When tetragonal Al1 B2 N3 in #119 is calculated with GGA-PBEsol, the shear modulus (VRH average) is 221.8 GPa, the VRH Young's modulus is 534.5 GPa, the elastic tensor component C11 is 670.9 GPa, the elastic tensor component C12 is 40.30 GPa and the elastic tensor component C13 is 173.2 GPa.

We ran MACE-MPA-0 (machine-learned potential) on hexagonal C1 Nb2 Ru1 in #194 and found that its volume is 14 A^3/atom.

When cubic Br1 F3 Rb4 in #221 is calculated with revPBE, the computed band gap is 4.8 eV.

Experiment gives ScN (cubic, Fm-3m) a thermal conductivity of 27.9 W/(m K). We ran GGA-PBEsol on h-scandium mononitride and found that its lowest zone-centre optic mode frequency (negative when imaginary) is 240.1 cm-1, its Tr(κ_L)/3 at room temperature is 74.21 W/(m K), its lattice contribution to the thermal conductivity normal to the c axis at room temperature is 50.86 W/(m K), its c-axis component of the lattice thermal conductivity tensor at room temperature is 120.9 W/(m K) and its average lattice thermal conductivity of the isotopically pure crystal at room temperature is 74.23 W/(m K).

We ran GGA-PBE on Al in Fm-3m (-0.75% biaxial strain in the (001) plane) and found that its basal-plane ρλ is 5.051 10⁻¹⁶ Ω m² and its ρ × λ parallel to the c axis is 4.959 10⁻¹⁶ Ω m².

Experiment gives Au1 Ga1 (Pnma) a volume of 17.14 Å³/atom (diffraction). When tetragonal Au1 Ga1 in #129 is calculated with GGA-PBEsol, the volume is 17 A^3/atom.

We ran GGA-PBEsol on tetragonal As2 B1 Ga1 in #115 (under uniaxial strain of -3.6% in the [110] direction) and found that its shear modulus (VRH average) is 65.44 GPa, its VRH Young's modulus is 161.8 GPa, its strain energy per atom is 8.914 meV atom⁻¹, its uniaxial stress (+ tensile, − compressive) is -4.170 GPa, its Poisson's ratio (Voigt–Reuss–Hill average) is 0.236 and its aggregate compressional wave velocity V_P is 5.901 km s⁻¹.

We ran GGA-PBEsol on orthorhombic Ca1 Sn1 in #63 (remark: without LO-TO splitting) and found that its highest optical phonon frequency at Γ is 183 cm-1.